First-principles data

- Fe4Nb2Sc2Si7 [I4/mmm, No. 139]: DFT-PBE largest spin moment on one atom 0.930 μB
- C2N3V2W3 [Pm, No. 6]: SevenNet-l3i5 (machine-learned potential) bulk modulus 362 GPa
- CoFe [R-3m, No. 166]: PET-OMat-S (machine-learned potential) volume 11 Å³ per atom [experiment: CoFe (Pm-3m): volume = 11.66 Å³/atom (diffraction)]
- Ni2PdPt [C2/m, No. 12], -3% biaxial strain in the (001) plane: DFT-PBEsol longest distance from Pt to its first shell of neighbours 2.705 Å, strain normal to the (001) plane 3.385 %
- Co2Fe5Ni3 [P4/mmm, No. 123], +2.25% shear strain between [001] and [110]: EAM (force field) energy relative to the unstrained cell 1.748 meV/atom, shear stress 2.201 GPa
- C4Nb3Ti3 [P-3m1, No. 164], at 5 GPa: DFT-r2SCAN lattice constant a 3.078 Å, lattice constant c 15.24 Å, density 6.247 g/cm³, mean distance to the nearest neighbour 2.124 Å, shortest distance from Ti to its first shell of neighbours 2.066 Å, longest distance from Ti to its first shell of neighbours 2.193 Å
- CrTe2, sheet, +4% uniaxial strain in its plane, at right angles to a shortest lattice vector, other dimensions held: DFT-PBE density of states within about 0.2 eV of the Fermi level 0.583 states/eV per atom, spin polarisation near the Fermi level 65.08 %, largest spin moment on one atom 2.932 μB
- CIn2O [P4/mmm, No. 123]: DFT-PBEsol (remark: doubtful) density of states within about 0.2 eV of the Fermi level 0.160 states/eV per atom
- Al4AsGa4N7 [Pm, No. 6]: PET-OMat-S (machine-learned potential) shear modulus (Hill average) 91.07 GPa, Young's modulus (Hill average) 227.2 GPa
- GeSe2Sn, ultrathin sheet: PBE0@PBE ionization potential 5.4 eV
- Al8S3Se5 [Pm, No. 6], +2.4% biaxial strain in the (001) plane, other dimensions held: PBE+D3(BJ) hole mass (harmonic mean over directions) 0.504 m_e, energy relative to the unstrained cell 9.975 meV/atom, mean in-plane stress, positive in tension 2.702 GPa
- PbRhAs2 [R3m], at 4 GPa: DFT-PBE (remark: doubtful: it relaxed to a cell whose proportions differ from the given one's by over 8%) density of states within about 0.2 eV of the Fermi level 0.591 states/eV per atom, mean Fermi velocity 5.272 10⁵ m/s